{"compound": "AsGaInP", "space_group": "P3m1, No. 156", "system": "(11-20) surface, 6.2 Å thick film", "method": "DFT-PBE", "computed minimum vertical band gap [eV]": 1.409}
{"compound": "CdN2Zr", "space_group": "R-3m, No. 166", "method": "HSE06@PBE", "computed minimum vertical band gap [eV]": 3.535}
{"compound": "S4SnTi", "space_group": "Imma, No. 74", "system": "(1 1 0) surface, 5.0 Å thick film", "method": "DFT-PBEsol", "computed minimum vertical band gap [eV]": 0.725}
{"compound": "HfTiO4", "space_group": "I-4m2", "system": "(100) surface, 3.9 Å film", "method": "hybrid DFT (HSE06)", "computed minimum vertical band gap [eV]": 5.614}
{"compound": "BrCa2N", "space_group": "R-3m, No. 166", "method": "HSE06@PBE", "computed minimum vertical band gap [eV]": 3.753}
{"compound": "Cd3S2Se", "space_group": "Imm2, No. 44", "system": "(1 0 0) surface, 6.3 Å thick film", "method": "HSE06@PBE", "computed minimum vertical band gap [eV]": 2.519}
{"compound": "ordered Sc0.5Al0.5N", "space_group": "P4/mmm, No. 123", "method": "DFT (LDA)", "computed minimum vertical band gap [eV]": 0.571}
{"compound": "monoclinic NaOH", "space_group": "P21/m", "system": "(010) surface, 5.1 Å film", "method": "DFT (r2SCAN)", "computed minimum vertical band gap [eV]": 3.095}
{"compound": "AgCuS", "space_group": "Pnma, No. 62", "system": "(0 1 0) surface, 7.9 Å thick film", "method": "DFT-PBEsol", "computed minimum vertical band gap [eV]": 1.512, "measured": "bulk AgCuS (room-temperature orthorhombic (beta), Cmc21): band gap = 1.25 eV (powder, 300 K, diffuse reflectance)"}
{"compound": "MgCdTe2", "space_group": "R3m", "method": "hybrid DFT (HSE06)", "computed minimum vertical band gap [eV]": 2.046}
{"compound": "Si2Sn", "space_group": "I-4m2, No. 119", "system": "(1 0 0) surface, 6.1 Å thick hydrogen-passivated film", "method": "PBE0@PBE", "computed minimum vertical band gap [eV]": 2.317}
{"compound": "ordered In0.4Al0.6As", "space_group": "Imm2, No. 44", "system": "(1 0 0) surface, 8.3 Å thick film", "method": "PBE0@PBE", "computed minimum vertical band gap [eV]": 2.390}
{"compound": "zinc-blende CdTe", "space_group": "F-43m", "method": "HSE06@PBE", "computed minimum vertical band gap [eV]": 1.497, "measured": "band gap = 1.5 eV (zinc blende)"}
{"compound": "PtS2Se2Sn", "space_group": "C2/m, No. 12", "system": "atomically thin sheet, 1L nanosheet", "method": "HSE06@PBE", "computed minimum vertical band gap [eV]": 1.776}
{"compound": "α-quartz O2Si", "space_group": "P3_221, No. 154", "system": "(0001) surface, 9.1 Å thick film", "method": "DFT (r2SCAN)", "computed minimum vertical band gap [eV]": 4.466, "measured": "bulk O2Si (P42/mnm): optical gap = 8.75 eV (single crystal, 290 K, optical absorption threshold)"}
{"compound": "chalcopyrite-type N2NaP", "system": "(1 1 0) surface, 8.8 Å thick film", "method": "HSE06+D3(BJ)-ATM", "computed minimum vertical band gap [eV]": 4.351}
{"compound": "TaNbO5", "space_group": "Cm", "method": "PBE0@PBE", "computed minimum vertical band gap [eV]": 5.555}
{"compound": "AsHgK", "space_group": "P6_3/mmc, No. 194", "system": "(11-20) surface, 9.0 Å thick film", "method": "DFT-PBEsol", "computed minimum vertical band gap [eV]": 0.794, "measured": "bulk AsHgK (P63/mmc): band gap = 0.14 eV (single crystal, thermal activation fit of resistivity)"}
{"compound": "SnSSe", "space_group": "C2/m", "method": "DFT (LDA)", "computed minimum vertical band gap [eV]": 0.810}
{"compound": "FH3O", "space_group": "Pnma, No. 62", "method": "PBEsol+D3(BJ)", "computed minimum vertical band gap [eV]": 6.773}
{"compound": "InGaSe2", "space_group": "P-3m1", "system": "sheet, 2 layers", "method": "HSE06@PBE", "computed minimum vertical band gap [eV]": 1.823}
{"compound": "SSb2SeTe", "space_group": "R3m, No. 160", "system": "atomically thin sheet, 1L nanosheet", "method": "HSE06@PBE", "computed minimum vertical band gap [eV]": 1.402}
{"compound": "AlAs3In2", "space_group": "I-4m2, No. 119", "system": "(1 0 0) surface, 8.4 Å thick film", "method": "HSE06@PBE", "computed minimum vertical band gap [eV]": 1.687}
{"compound": "MgS", "space_group": "P6_3mc, No. 186", "system": "(10-10) surface, 6.9 Å thick film", "method": "PBE0@PBE", "computed minimum vertical band gap [eV]": 4.850}